When Pb2SnS2Te (#164) (under uniaxial strain of +1.2% in the [0001] direction) is calculated with TASK, the calculated direct gap Eg,dir is 1.009 eV. When ordered In0.5Ga0.5S0.25Se0.75 (#160) is calculated with HSE06+D3(BJ), the calculated direct gap Eg,dir is 1.318 eV and the mh* (harmonic average over directions) is 0.312 m_0. We ran HSE on LaLuNb2O8 (#8) (ε_biax = +1% in the (001) plane) and found that its calculated direct gap Eg,dir is 4.519 eV. When NOF (#19) (pressure: 3 GPa) is calculated with HSE06+D3(BJ) (remark: doubtful: the cells may differ in a second way, such as a distortion that only some of them made, so their differences needn't come from the stated change), the calculated direct gap Eg,dir is 4.378 eV. We ran HSE on ordered Sn0.2Ge0.8Se0.8Te0.2 (#160) (ε_biax = +0.75% in the (0001) plane) and found that its calculated direct gap Eg,dir is 0.709 eV, its E(ε) − E(0) is 0.760 meV/atom and its mean in-plane stress σ∥ (positive = tensile) is 0.649 GPa. We ran DD-r²SCANH on ferroelectric LiTaO3 (#161) (ε_biax = +1.5% in the (0001) plane) and found that its calculated direct gap Eg,dir is 5.893 eV. As measured, unstrained LiTaO3 (R3c) has a smallest direct gap of 4.9 eV (298 K). When In3AlO6 (P-6m2) (+1.6% uniaxial strain along [11-20], other dimensions held) is calculated with evGW0@r²SCAN, the calculated direct gap Eg,dir is 3.166 eV. We ran evGW@r²SCAN on alpha-SnSe (#62) (under uniaxial strain of -0.8% in the [100] direction) and found that its calculated direct gap Eg,dir is 1.347 eV. Experiment gives unstrained SnSe (orthorhombic (GeS-type, Pnma)) a smallest direct gap of 1.07 eV (single crystal, 20 K, photoreflectance).